{"formula": "ordered ZnS0.5Se0.5", "sg": "P3m1, trigonal", "case": "+2% biaxial strain parallel to (0001)", "xc": "HSE06@PBE", "calculated smallest direct gap [eV]": 2.519}
{"formula": "ordered Mg0.8Zn0.2O", "sg": "R-3m, rhombohedral", "xc": "LAK", "calculated smallest direct gap [eV]": 4.464}
{"formula": "Ga2AlAs3", "sg": "P3m1, trigonal", "case": "+1.2% biaxial strain parallel to (0001)", "xc": "PW91", "calculated smallest direct gap [eV]": 0.586}
{"formula": "zinc metasilicate", "sg": "Ibam, orthorhombic", "xc": "HSE03", "calculated smallest direct gap [eV]": 5.201}
{"formula": "Mg3Zn3S4Se2", "sg": "Cm", "xc": "GLLB-SC", "calculated smallest direct gap [eV]": 2.866}
{"formula": "Al4Te2SeS", "sg": "P3m1, trigonal", "case": "same cell size and shape as Ga4Te2SeS", "xc": "HSE06@PBE", "calculated smallest direct gap [eV]": 1.624}
{"formula": "tetragonal hafnium dioxide", "case": "-2% biaxial strain parallel to (110)", "xc": "HSE06@PBE", "calculated smallest direct gap [eV]": 6.445, "expt.": "unstrained HfO2 (monoclinic, P21/c): smallest direct gap 5.61 eV (powder, 300 K, diffuse reflectance)"}
{"formula": "AuHO", "sg": "Aem2, orthorhombic", "xc": "HSE06", "calculated smallest direct gap [eV]": 1.467}
{"formula": "zirconium orthosilicate", "sg": "Cmmm, orthorhombic", "xc": "WC", "calculated smallest direct gap [eV]": 1.461}
{"formula": "Pb2HfSnO6", "sg": "Pmm2, orthorhombic", "xc": "PBEsol", "calculated smallest direct gap [eV]": 2.745}
{"formula": "magnesium germanium nitride", "sg": "R3m, rhombohedral", "case": "15 GPa", "xc": "PBE", "calculated smallest direct gap [eV]": 0.565, "expt.": "MgGeN2 (Pna21): band gap 4.28 eV (film, optical transmittance)"}
{"formula": "zincblende boron phosphide", "xc": "PBE+D3", "calculated smallest direct gap [eV]": 3.415, "expt.": "BP (F-43m): smallest direct gap 4.25 eV (film, photo- and electroreflectance)"}